Q: What does hybrid DFT (HSE06) give for interstitial F adjacent to interstitial F in wurtzite GaN (space group #186) (charge -1, spin 1/2, about Cs symmetry, nucleus: Ga with 4 N at 1.90 to 1.97 Å, 1.9 Å from the atom with the most spin, mean of 2 alike) (remark: the isotropic part lacks core polarization)?
A: The principal ⁶⁹Ga hyperfine value (smallest in size) is -87.7 MHz, the principal ⁶⁹Ga hyperfine value (middle in size) is -88.8 MHz and the principal ⁶⁹Ga hyperfine value (largest in size) is -93.9 MHz.

Task: estimate the r2SCAN+rVV10 result for Al/F co-doped CaTiO$_3$ perovskite (1 Al replacing Ti and 1 F replacing O per 8 f.u.) (most stable configuration found, fully relaxed, P1 symmetry, pseudocubic a ≤ b ≤ c) (remark: not checked against measurements).
Answer: lattice constant a 3.785 Å, lattice constant b 3.795 Å, lattice constant c 3.817 Å, volume per formula unit 54.82 Å³, mean bond angle at the anions that join octahedra 154.7 degrees and largest deviation of a cell angle from 90° 0.9 degrees

Q: What does scalar-relativistic CCSD(T) give for a pair of neutral Li and Pt atoms in vacuum (state: lowest found, energy reference: free atoms) (remark: not checked against measurements; lacks spin-orbit coupling, which matters here)?
A: The interaction energy (0.7 Å apart) is 123.2 eV, the interaction energy (0.8 Å apart) is 73.73 eV, the interaction energy (0.9 Å apart) is 44.37 eV, the interaction energy (1 Å apart) is 26.65 eV, the interaction energy (1.1 Å apart) is 15.91 eV and the interaction energy (1.2 Å apart) is 9.360 eV.

Task: estimate the optB88-vdW//rev-vdW-DF2 result for the reaction CH3C(C)NH2* → CH2C(C)NH2* + H* on Co(0001) (remark: not checked against measurements).
Answer: reaction energy (each species adsorbed separately) 0.20 eV

Q: What does DFT (r2SCAN) give for amorphous indium gallium oxide (In:Ga = 1:2) with self-trapped holes forming a peroxide defect of charge +2 (on atoms no more than a few Å from an O site at the VB top that originally had 1.84 Å, 1.87 Å and 1.89 Å bonds to Ga) (remark: a learned potential made the glass; not checked against measurements, and a related check on crystals missed; a single hole may be bound too weakly; one site in one model; the holes would rather be in the valence band)?
A: The effective correlation energy U is -0.37 eV.

Task: estimate the HSE06 on r2SCAN+rVV10 geometries result for Be-doped layered hexagonal ZnO (4.17% of cation sites, layers held flat) (stress-free, Zn$_{46}$Be$_2$O$_{48}$ SQS supercell, one configuration) (remark: not checked against measurements).
Answer: energy relative to the wurtzite phase 147.4 meV per formula unit

Task: estimate the RPBE on r2SCAN geometries result for amorphous Ta$_{36}$Si$_{14}$N$_{50}$ with one Ta atom replaced by Zr (average over sites) (remark: not checked against measurements; a learned potential made the glass; only 1 site gave a value; sites were chosen for an easy hop of the host's atom).
Answer: binding energy to a neighbouring Ta vacancy (positive if they attract) 0.44 eV, barrier to hop into a neighbouring Ta vacancy 0.34 eV and activation energy of the vacancy hop relative to Ta's own (barrier difference less binding) -1.11 eV

Q: What does hybrid DFT (HSE06) give for oxygen vacancy near the a-Al$_2$O$_3$/a-InGaZn$_4$O$_7$ interface (z = 0.2 Å into amorphous InGaZn$_4$O$_7$, with z = 0 at interface 2) (remark: one site in one model; a metastable level; the glass itself may hold the carrier; this method missed its lab check)?
A: The transition level above valence band of amorphous InGaZn4O7 (+1/0) is 2.09 eV.

Task: estimate the RPBE//r2SCAN+rVV10 result for the reaction AlI* + F* + HI(g) → AlI2* + HF(g) at a top Al atom (originally bonded to 3 O and 3 F) on fluorinated α-Al$_2$O$_3$(0001) with 15.3 F/nm² (periodic surface cell, 1.37 nm² in area) (remark: not checked against measurements).
Answer: reaction energy of the ligand's uptake 0.92 eV

Q: What does hybrid DFT (HSE06) give for a Ti-for-Hf substitution adjacent to an O vacancy defect in monoclinic HfO$_2$ (charge 0, spin 1, on the O site with 3 Hf at a mean 2.08 Å, about C1 symmetry, nucleus: Hf with 6 O at 2.03 to 2.16 Å, 4.08 Å from the atom with the most spin) (remark: hardly checked against measurements for such a metal; the isotropic part lacks core polarization)?
A: The isotropic ¹⁷⁷Hf hyperfine coupling a is 39.8 MHz and the axial ¹⁷⁷Hf hyperfine coupling b (A∥ = a + 2b) is 3.51 MHz.

Task: estimate the detailed balance with unit sticking on rev-vdW-DF2 result for SiH4 adsorbed on Ni-terminated δ-Ni2Si(100) (axes b < a < c) (remark: this method missed its lab check on binding energies).
Answer: log10 of the desorption rate constant in s⁻¹ (200 °C) -2.0, log10 of the desorption rate constant in s⁻¹ (300 °C) 1.0 and log10 of the desorption rate constant in s⁻¹ (400 °C) 3.2

Task: estimate the r2SCAN+rVV10 result for the ligand transfer O* + Hhfac → O-H* + hfac*, which hands hfac to a top Mo atom (originally bonded to 6 O) on α-MoO$_3$ (010), clean surface (periodic surface cell, 1.29 nm² in area) (remark: a surface atom is also pulled from its site; the slab may be too thin).
Answer: length of the new O-Mo bond in the product 2.03 Å and length of the new H-O bond in the product 1.05 Å

Q: What does r2SCAN+rVV10 give for the etch step (*Si)Si(OH)3 + H2O(g) → *SiH + Si(OH)4(g) (H2O breaking the last Si-Si back bond; once the site has reacted with 2 H2O) on (2×1) Si$_{0.5}$Ge$_{0.5}$(100) with one hydrogen atom chemisorbed on each atom of the surface dimers (starting coordination of the Si site: 3 O at 1.63, 1.64, 1.65 Å + 1 Si at 2.36 Å, scissile bond 2.36 Å, A$_{cell}$ = 1.22 nm²) (remark: one random arrangement of the alloy)?
A: The Si-O distance at the transition state (a bond that the reaction forms) is 1.83 Å, the Si-H distance at the transition state (a bond that the reaction forms) is 3.07 Å, the O-H distance at the transition state (a bond that the reaction breaks) is 1.01 Å and the Si-Si distance at the transition state (a bond that the reaction breaks) is 3.21 Å.

Task: estimate the r2SCAN + Boltzmann transport result for beta-ZrSi (space group Cmcm) (remark: this method missed its lab check).
Answer: phonon-limited resistivity at 373 K (along a) 19.2 μΩ cm, phonon-limited resistivity at 373 K (along b) 18.5 μΩ cm, phonon-limited resistivity at 373 K (along c) 14.5 μΩ cm and phonon-limited resistivity at 373 K (averaged over directions) 17.1 μΩ cm

Task: estimate the rev-vdW-DF2 result for SiI$_3$ on Si-terminated tetragonal WSi$_2$(112).
Answer: net Bader charge on the adsorbate -0.26 e, work function change on adsorption (one adsorbate per 1.24 nm²) 0.25 eV and highest harmonic wavenumber of the adsorbate 372 cm-1

Task: estimate the r2SCAN+rVV10 result for a shorted metal-ferroelectric-metal structure of Pca2_1 Hf$_{0.5}$Zr$_{0.5}$O$_2$(111) with Ru(0001) as top and bottom electrodes (6 cation planes thick, ordered alloy, hcp Ru strained to fit the film, abrupt single-domain model, polarization counted from cubic fluorite, with Y in place of all the outermost cations and 1/2 O removed for each outermost cation at its top interface, polarized away from the top interface, at the interface that the polarization points toward) (remark: not checked against measurements).
Answer: distance from the film's outermost cations to the electrode's first plane 2.83 Å, buckling of the electrode's first plane 0.16 Å, Bader charge of the nearer half of the electrode -0.59 e/nm², mean Bader charge of the film's outermost O -1.27 e and greatest height of the film's O beyond its outermost cations 0.82 Å

Q: What does DFT (r2SCAN) give for a N-for-O substitution in ordered Hf$_{0.5}$Zr$_{0.5}$O$_2$ (space group #7) (ordered alloy, lowest-energy configuration for each charge state) (remark: the supercell may bias an open shell's anisotropy; not checked against measurements)?
A: The slope of the formation energy with tensile biaxial strain in the (001) plane (charge +2, Fermi level at the valence band top) is -90 meV/% and the slope of the formation energy with tensile strain under uniaxial stress along [100] (charge +2, Fermi level at the valence band top) is -22 meV/%.

Task: estimate the DFT (r2SCAN) result for Li$_2$ZnSi (space group #194).
Answer: lattice constant a 4.187 Å and lattice constant c 8.228 Å
Experimentally, Li2ZnSi (P63/mmc) has a = 4.246, c = 8.224 Å (X-ray diffraction).

Task: estimate the r2SCAN+rVV10 result for methoxo(methyl)bis(methylcyclopentadienyl)hafnium adsorbed on a full inhibitor layer of acetic acid (bound by AcOH → C2H3O2* + ½ H2; 7.6 per nm²), less one molecule per cell, on clean Ru(0001) surface (1.57 nm² of surface per supercell) (remark: not checked against measurements).
Answer: molecular adsorption energy (negative if bound) -0.62 eV

Task: estimate the r2SCAN+rVV10 result for one HCl molecule in organosilicate glass (SiCOH) with two methyl groups to three Si (modelled as Si27C18O45H54) (at one cell's bottleneck, centred 1.82 Å from the nearest atom of the undisturbed glass, closest contact H to H 2.24 Å, at the transition state) (remark: the glass is a bond-switching model; a lower path may be missing).
Answer: Bader charge of the molecule 0.00 e, bond length in the molecule 1.284 Å, largest displacement of an atom of the glass 1.28 Å and strain energy of the glass 0.26 eV

Q: What does ωB97M-V/C-PCM//B3LYP-D4 give for the aqueous-phase reaction of H$_3$PO$_4$ with SiH(NH$_2$)$_2$–NHSiH$_3$ (hydrogen-rich nitride or polysilazane cluster model) that breaks the Si–N bond (with 3 extra explicit water molecules and 1 M etchant, via an associative route) (remark: this method missed its lab check; probably overstates the barrier, as another protonated group would leave first; ωB97M-V's Si-N barriers are far below those from measured etch rates)?
A: The Gibbs energy barrier at 25 °C (largest rise from the reactants or any minimum reached first) is 29.9 kJ/mol and the log10 of the Eyring rate per bond in s⁻¹ (25 °C, 1 mol/L of etchant) is 7.5.

Q: What does scalar-relativistic CCSD(T) give for an isolated pair of neutral Cu and Cd atoms (lowest electronic state found, relative to the separate atoms) (remark: not checked against measurements)?
A: The interaction energy (2.4 Å apart) is -0.410 eV.

Q: What does r2SCAN with spin–orbit coupling + Boltzmann transport with a constant relaxation time give for Hf$_3$AlN (space group #63) (DFT-r2SCAN optimised structure, a$_0$ < c$_0$ < b$_0$) (remark: the same calculation in r2SCAN missed its lab check on Hall coefficients for a constant mean free path; so anisotropic that a polycrystal's value can lie far from the mean)?
A: The ordinary weak-field Hall coefficient at 295 K (negative if electron-like) (field along a) is 13.2 ×10⁻¹⁰ m³/C, the ordinary weak-field Hall coefficient at 295 K (negative if electron-like) (field along b) is 0.809 ×10⁻¹⁰ m³/C, the ordinary weak-field Hall coefficient at 295 K (negative if electron-like) (field along c) is -2.33 ×10⁻¹⁰ m³/C and the ordinary weak-field Hall coefficient at 295 K (negative if electron-like) (averaged over directions) is 3.91 ×10⁻¹⁰ m³/C.

Task: estimate the rev-vdW-DF2 result for a pseudomorphic Co overlayer on Al(100) (remark: the same calculation in r2SCAN+rVV10 missed its lab check on wetting; a layer relaxed to another structure in this method).
Answer: energy per atom to add monolayer 1 from the unstrained bulk metal (negative if it wets) 0.54 eV, energy per atom to add monolayer 2 from the unstrained bulk metal 0.07 eV, change in surface energy from the first monolayer, against the bulk metal 1.06 J/m², binding energy per atom of the first monolayer against free atoms (positive if bound) 4.63 eV and energy per atom to bury the first monolayer under the substrate's top layer -1.53 eV

Q: What does r2SCAN-D4//ωB97X-D3(BJ) give for electron-impact cracking of ZrOBr gas to ZrBr⁺ + O + 2e⁻ (remark: not checked against measurements)?
A: The thermochemical threshold energy at 0 K is 14.44 eV.

Task: estimate the optB88-vdW//r2SCAN+rVV10 result for the reaction Ta(NMe2)5 → TaC8H24N4* + C2H6N* (Ta(NMe2)5 = pentakis(dimethylamido)tantalum) on bare Mo(110) (1.12 nm² cell) (remark: not checked against measurements).
Answer: reaction energy (from the separated reactants to the adsorbed products, with the surface annealed) -3.11 eV

Q: What does r2SCAN+rVV10 give for tricarbonyl(trimethylenemethane)ruthenium adsorbed on a full inhibitor layer of butylamine (bound by BuNH2 → C4H10N* + ½ H2; 5.6 per nm²), less one molecule per cell, on bare TiN(100) (1.78 nm² cell) (remark: its electronic state is in doubt)?
A: The shortest distance from the molecule's O to an inhibitor's H is 2.51 Å, the height of the precursor's Ru above the undisturbed layer's top heavy atom is 1.7 Å and the net Bader charge of the adsorbed molecule is -0.01 e.

Task: estimate the BEEF-vdW on rev-vdW-DF2 geometries result for an ordered monolayer of the phosphonic acid C18H39O3P (R-PO(OH)2 → RPO3H* + ½ H2, R = octadecyl) on bare Cu(111) surface (4.55 molecules/nm², 1 per cell) (remark: not checked against measurements).
Answer: reaction energy per molecule (from the uncoated surface and the gas, negative if favourable) -1.80 eV and work function of the uncoated surface 4.97 eV

Q: What does r2SCAN+rVV10 give for Pt_2 on clean β-Si$_3$N$_4$(0001) (adsorption only, no surface reaction) (remark: this method missed its lab check; the surface is metastable, as it has a lower form)?
A: The energy of the heaped or upright form less the flat-lying form is 3.75 eV.

Q: What does HISS give for O-deficient site (V_O) with added N close to the a-Al$_2$O$_3$/a-InGaZnO$_4$ interface (z = 5.1 Å into amorphous Al$_2$O$_3$, with z = 0 at interface 1) (remark: one site in one model; a nearby site is lower; a lower state of another sort isn't counted; a lower structure may be missing; not checked against measurements)?
A: The passivation reaction energy (negative if exothermic) exchanging atoms with N2 molecules (Fermi level at mid-gap of amorphous InGaZnO4) is 2.83 eV and the passivation reaction energy (negative if exothermic) from NH3, releasing 3/2 H2 (Fermi level at mid-gap of amorphous InGaZnO4) is 4.06 eV.

Task: estimate the DFT-PBEsol result for diffusion of Au-site Al via Au vacancies in face-centered cubic Au (path: the lowest for long-range travel) (remark: a rival form or path lies close; this method missed its lab check).
Answer: migration volume (positive if pressure raises the barrier) 2.9 Å³, slope of the migration barrier with tensile biaxial strain in the (111) plane (minimum over orientations) -35 meV/%, slope of the migration barrier with tensile biaxial strain in the (111) plane (maximum over orientations) -5 meV/%, slope of the migration barrier with tensile strain under uniaxial stress along [100] (minimum over orientations) -34 meV/% and slope of the migration barrier with tensile strain under uniaxial stress along [100] (maximum over orientations) 14 meV/%

Task: estimate the LAK on r2SCAN geometries result for an In atom (bonded to 5 O; 2.96 Å from the defect) at interstitial H (charge -1; as H on metal; nearest metals Zn at 1.6 Å, Ga at 1.8 Å, In at 3.0 Å, In at 3.2 Å and Zn at 3.3 Å) in amorphous oxide with a metal composition of In:Ga:Zn = 2:1:1 (remark: such values missed their lab check, which had only other elements; a learned potential made the glass; usually not the lowest form at this charge).
Answer: quadrupole coupling C_Q of ¹¹⁵In 266 MHz